DFT results

B1 O7 P1 Zn3 (Cm), Cd_{Zn} (site 1 of 3), 1 in 12
functional: GW (G₀W₀@r2SCAN)
calculated largest spacing between adjacent energy levels near the Fermi level: 5.664 eV
calculated energy gap between occupied and unoccupied states: 5.664 eV

N6 Ta3 Y1 (P2_1/m)
functional: PBEsol
calculated largest spacing between adjacent energy levels near the Fermi level: 0.427 eV
calculated energy gap between occupied and unoccupied states: 0.427 eV

ordered Na0.5Li0.5BaH3 (P4/mmm)
functional: HSE06
calculated largest spacing between adjacent energy levels near the Fermi level: 3.135 eV
calculated energy gap between occupied and unoccupied states: 3.135 eV

Cu2 Mg1 S1 Si1 Te3 (Cm), I_{Te} (site 1 of 2), 1 in 12
functional: HISS
calculated largest spacing between adjacent energy levels near the Fermi level: 1.210 eV
calculated energy gap between occupied and unoccupied states: 1.210 eV
net spin magnetization integrated over the cell: 1 μ_B
largest atomic spin magnetic moment: 0.264 μ_B

lutetium fluoride (LuF3) (Pm-3m), V_{Lu}^0, 32-atom cell
functional: PBEsol
remark: doubtful: two programs disagree under PBEsol
calculated largest spacing between adjacent energy levels near the Fermi level: 5.561 eV

gadolinium pyrosilicate (Gd2Si2O7) (C2/m), Sb_{Si}, 1 in 6
functional: HSE06
remark: doubtful
calculated largest spacing between adjacent energy levels near the Fermi level: 2.283 eV

Ge1 Sb3 Sc1 Te7 (P3m1), Cl_{Te} (site 6 of 7), 1 in 28
functional: HSE06
calculated largest spacing between adjacent energy levels near the Fermi level: 0.395 eV
calculated energy gap between occupied and unoccupied states: 0.000 eV

Y6ScGaN8 (R-3m), neutral Y interstitial, 48-atom cell
functional: HSE06
calculated largest spacing between adjacent energy levels near the Fermi level: 0.682 eV
calculated energy gap between occupied and unoccupied states: 0.000 eV

Br1 Cu1 H6 N2 (C2/c), Pb_{Cu}, 1 in 4
functional: HSE06+D3(BJ)
calculated largest spacing between adjacent energy levels near the Fermi level: 1.331 eV
calculated energy gap between occupied and unoccupied states: 1.156 eV
net spin magnetization integrated over the cell: 1 μ_B
largest atomic spin magnetic moment: 0.202 μ_B

cesium nonachlorodibismuthate (Cs3Bi2Cl9) (P321), Cd_{Bi}, 1 in 4
functional: HSE06
calculated largest spacing between adjacent energy levels near the Fermi level: 3.707 eV
calculated energy gap between occupied and unoccupied states: 0.034 eV
largest atomic spin magnetic moment: 0.083 μ_B
measured: undoped Cs3Bi2Cl9 (Pnma): optical gap = 3.28 eV (spectroscopic ellipsometry)

ordered Mg0.375Cd0.25Zn0.375S (Pm), Mg_{Cd}^0 (site 2 of 2), 32-atom cell
functional: DD-PBE0
calculated largest spacing between adjacent energy levels near the Fermi level: 3.596 eV
calculated energy gap between occupied and unoccupied states: 3.596 eV

SnPtS3Se (Cm), P substituting for Se (next to 3 Sn), 1 in 6
functional: rVV10
calculated largest spacing between adjacent energy levels near the Fermi level: 0.442 eV
calculated energy gap between occupied and unoccupied states: 0.000 eV